Simulation summary

At the G₀W₀@r2SCAN level, ScTa2S6 (P-31m) shows an excited-electron lifetime at 2 eV from one-shot GW of 1.3 fs, a G₀W₀ IMFP for 2 eV electrons of 0.3 nm, a G₀W₀ IMFP for 5 eV electrons of 0.5 nm, a hot-hole lifetime at 2 eV (G0W0) of 5.8 fs and a hole λ_inel (2 eV, G₀W₀) of 1.9 nm. At the linear response in PBEsol, with spin-orbit coupling level, LaBi2 (C2/m) shows a λ_ep including spin-orbit effects of 0.40. According to Boltzmann equation in PET-MAD, on a structure that the potential relaxed and DFT didn't, CaHg2Sb2 (I4_1/amd) (temperature: 300) has an orientationally averaged κ_ph at T = 300 K from the BTE with MLIP force constants of 0.44 W/(m K), a highest principal lattice thermal conductivity at 300 K from the Peierls–Boltzmann equation with a machine-learned force field of 0.52 W/(m K), a smallest eigenvalue of κ_lat (ML potential, phonon BTE, T = 300 K) of 0.29 W/(m K), a lattice thermal conductivity anisotropy ratio κ_max/κ_min at 300 K (BTE, machine-learned potential) of 1.80, an average lattice thermal conductivity without isotope scattering at 300 K from the Boltzmann transport equation with a machine-learned interatomic potential of 0.44 W/(m K) and a mean frequency-normalised phonon linewidth at 300 K from MLIP-based Boltzmann transport of 7.44 %. According to Boltzmann equation in PET-MAD, on a structure that the potential relaxed and DFT didn't, Ba3SiO2N2 (Pnma) (temperature: 300) has an orientationally averaged κ_ph at T = 300 K from the BTE with MLIP force constants of 0.87 W/(m K), a highest principal lattice thermal conductivity at 300 K from the Peierls–Boltzmann equation with a machine-learned force field of 1.06 W/(m K), a smallest eigenvalue of κ_lat (ML potential, phonon BTE, T = 300 K) of 0.75 W/(m K), a lattice thermal conductivity anisotropy ratio κ_max/κ_min at 300 K (BTE, machine-learned potential) of 1.42, an average lattice thermal conductivity without isotope scattering at 300 K from the Boltzmann transport equation with a machine-learned interatomic potential of 0.87 W/(m K) and a mean frequency-normalised phonon linewidth at 300 K from MLIP-based Boltzmann transport of 5.98 %. Experiment gives CaNb2O4 (Pbcm) a volume of 12.55 Å³/atom (diffraction). According to r2SCAN+rVV10, CaNb2O4 (Pbcm) has a mean atomic volume of 12.5 A^3/atom. At the anisotropic Eliashberg theory in r2SCAN level, V6GeAs (Pm-3) (spin-orbit: if heavy) shows a superconducting transition temperature from anisotropic Eliashberg theory in r2SCAN, including any correction for spin-orbit coupling of 14.3 K. According to DFT (r2SCAN), Sc3WMo2C6 (Cm) has a mean atomic volume of 11.1 A^3/atom. According to DFT (r2SCAN), the (150) face of scandium digermanide (Cmcm) has a vacuum work function of 4.30 eV.